DFT results

FrSrSb (P63/mmc) was studied in r2SCAN+rVV10, where its calculated band gap equals 0.79 eV.
Within r2SCAN+rVV10, Ba3AlSb3 (Cmce) is found to have a net moment of 0.00 μB/atom.
rhombohedral FeCo2Ir2 (#160) was studied in r²SCAN, where its largest atomic moment equals 3.09 μB, its magnetisation equals 1.45 T, its size of the spin polarisation at Fermi level equals 46 % and its lead of parallel spins over the best other order equals 4 meV per magnetic atom.
When B6.5C (alloy, R-3m) is measured, the density is 2.44 g/cm³ (X-ray). Within r²SCAN, boron carbide (B13C2) is found to have a density of 2.46 g/cm³, an energy above competing phases of -7 meV/atom, a cohesive energy of 6.47 eV/atom and a states at Fermi level of 0.22 per eV per atom.
Within r²SCAN, cubic LiRhPtZn (#216) is found to have a net moment of 0.00 μB/atom.
trigonal U3ZrP2N4 (#164) was studied in r²SCAN, where its net moment equals 0.00 μB/atom.
Experiment gives ZnAl2Te4 (defect chalcopyrite or defect stannite) a density of 4.91 g/cm³ (298 K). tetragonal ZnAl2Te4 (#121) was studied in r2SCAN+rVV10, where its density equals 4.93 g/cm³ and its cohesive energy equals 3.29 eV/atom.
Within r2SCAN+U fit to orders, Monte Carlo, trigonal Ac2NiMnO6 (#164) is found to have a Curie temperature by the fit to orders of 234 K.
Within r²SCAN, orthorhombic NbMnBe (#74) is found to have a net moment of 0.00 μB/atom.
Within r²SCAN, hexagonal VMnB4 (#191) is found to have a net moment of 0.00 μB/atom.
Within r2SCAN+U, monoclinic Na2FePtO4(OH) (#12) is found to have a density of 5.82 g/cm³ and an energy above competing phases of 25 meV/atom.
As measured, Na3AuO2 (P42/mnm) has a volume of 17.97 Å³/atom (diffraction). Within HSE06+D3, Na3AuO2 (Ibam) is found to have a volume of 13.7 Å³/atom.